Calculated properties

SrCaSn2O6 (P4/mmm) by DFT (PBEsol) -> V/N 13.2 Å³/atom
ordered Ag2GeS2Te0.5Se0.5 (Cm) by DFT (PBEsol) -> V/N 23.5 Å³/atom
Rh3AgCu2Al2 (Pmmm), uniaxially strained by -0.8% along [010] by DFT (PBEsol) -> V/N 13.2 Å³/atom
MgHg5S2Te4 (P3m1), +1.2% biaxial strain in the (0001) plane by DFT-LDA -> V/N 30.7 Å³/atom
Ti2Ta2CoAl7 (Imm2), (001) in-plane biaxial strain of -1.5% by DFT (PBEsol) -> V/N 14.8 Å³/atom
NbRu5Al4 (P4/mmm), at 6 GPa by DFT (PBEsol) -> V/N 13.4 Å³/atom
ZnIn2SnP4 (Fmm2) by DFT (PBEsol) -> V/N 23.8 Å³/atom
L12 VPd3, (001) in-plane biaxial strain of -0.5% by AM05 -> V/N 14.0 Å³/atom [measured: unstrained VPd3 (I4/mmm): volume 14.34 Å³/atom (diffraction)]